DFT results

| Compound | Space group | System | Functional | Result | experimental value |
|---|---|---|---|---|---|
| Pb6 Se3 Sn2 Te5 | Amm2 | -1% biaxial strain in the (001) plane | GFN1-xTB (tight binding) | average volume per atom 26.8 Å³/atom | - |
| Ag3 P6 V5 | I-43m | - | DFT-PBE | average volume per atom 18.6 Å³/atom | - |
| cubic Cs3AlF6 | Fm-3m | -1% uniaxial strain along [110] | DFT-r2SCAN | strain energy 0.138 meV atom⁻¹; longitudinal stress in uniaxial tension (+) or compression (−) -0.222 GPa | - |
| ferroelectric LiNbO3 | R3c | - | WC | average volume per atom 10.6 Å³/atom | volume = 10.55 Å³/atom (diffraction) |
| Ge2 Sb1 Te5 Y1 | P3m1 | P3m1 order with 10% unlike pairs | DFT-PBE | density of states within about 0.4 eV of the Fermi energy 0.504 states/eV per atom | - |
| ScFeGe | P-62m | -1.6% uniaxial strain along [0001] | CHGNet 0.3.0 (machine-learned potential) | average volume per atom 15.9 Å³/atom | - |
| Hf3 O8 Zr1 | P-42m | -1% uniaxial strain along [001] | DFT (LDA) | calculated minimum direct band gap 4.240 eV | - |
| In5PSb4 | R3m | -0.75% uniaxial strain along [0001] | DFT-PBE | average volume per atom 34.3 Å³/atom | - |
| In1 K1 O1 Se1 | Pmm2 | -1.2% uniaxial strain along [100] | LAK | density of states within about 0.2 eV of the Fermi energy 0.080 states/eV per atom | - |
| Ag1 Au3 Pd2 | C2/m | - | SevenNet-l3i5 (machine-learned potential) | average volume per atom 17.2 Å³/atom | - |
| GaBAs2 | R3m | - | DFT-PBEsol | E_f 0.04 eV per atom | - |
| KSnAs | P63/mmc | - | DFT (LDA) | average volume per atom 30.8 Å³/atom | KSnAs (P63mc): volume = 31.13 Å³/atom (diffraction) |